Calculated properties

[vdW-DF3-opt2] MgScNO (Pmma): average electron effective mass = 0.74 m0
[r²SCAN] B3 aluminum antimonide, biaxially strained by +1.5% in the (110) plane, cell otherwise fixed: elastic strain energy = 5.447 meV per atom, average in-plane stress (tensile positive) = 1.914 GPa
[GGA-PBEsol] tetragonal Co3HfZn2 (P4/mmm): crystallographic density Dx = 10.73 g/cc, mean nearest-neighbour (NN) spacing = 2.519 Å, unit-cell parameter a = 3.006 Å, unit-cell edge length c = 8.324 Å, average nearest-neighbor distance at the 8-coordinate Hf site = 2.610 Å
[r²SCAN] Zn2SeTe (P3m1), at 0.5 GPa: calculated band gap Eg = 1.05 eV; vs measured: ZnSe0.5Te0.5 (alloy, F-43m) at ambient pressure: band gap 2.12 eV
[vdW-DF3-opt1] hexagonal Al5Mn (P-62m), biaxially strained by +1.5% in the (0001) plane: average in-plane stress (tensile positive) = 3.678 GPa
[r²SCAN+D3(BJ)-ATM] trigonal C2FHf3 (P-3m1): formation energy = -1.39 eV/atom
[GGA-PBEsol] triclinic Br2CdCl2I2IrRb (P1): longitudinal sound velocity vl (polycrystalline) = 2.042 km/s, isotropic aggregate VS = 0.972 km/s, Debye temperature from elastic constants = 100.5 K
[r²SCAN+D4] triclinic AlGaMgSSeTe2 (P1): mean clamped-ion dielectric constant = 6.024, static refractive index n(0) averaged over directions = 2.454
[r²SCAN] tetragonal C4MgN4S4Zn (I-4): calculated band gap Eg = 4.44 eV
[MACE-MPA-0 (machine-learned potential)] hexagonal cadmium oxide (P6_3mc): volume = 17.1 Å³/atom; vs measured: CdO (Fm-3m): volume 12.94 Å³/atom (diffraction)
[OFR2] trigonal C6MoRuSi4 (P3m1): DOS within ~0.4 eV of EF = 0.290 states/eV per atom
[r²SCAN+SOC] rhombohedral Ba2LaO6Ru (R-3) (remark: not the ground state): maximum local spin moment = 2.079 μ_B, largest absolute orbital contribution to an atom's magnetic moment = 0.024 μ_B; vs measured: Ba2LaO6Ru (P-1): ordered moment 1.96 μB (powder, for Ru, neutron diffraction)
[PBEsol0] tetragonal Be2SSe (P-4m2), biaxially strained by -1% in the (100) plane: calculated smallest valence-to-conduction band gap at the same k-point = 4.098 eV
[PET-OMat-S (machine-learned potential)] rhombohedral aluminum carbide, uniaxially strained by -1% along [1-100]: volume = 11.6 Å³/atom; vs measured: unstrained Al4C3 (R-3m): volume 11.42 Å³/atom (diffraction)
[rVV10] monoclinic Ag3Br4Cl4Cu (C2/m): formation energy = -0.55 eV/atom
[MACE-MPA-0 (machine-learned potential)] trigonal Hf2N4WZr (P3m1): isotropic shear modulus μ (Hill approximation) = 127.5 GPa, VRH Young's modulus = 326.4 GPa, elastic stiffness constant C11 = 429.8 GPa, elastic stiffness constant C12 = 170.2 GPa, elastic stiffness constant C13 = 156.9 GPa, elastic stiffness constant C33 = 398.6 GPa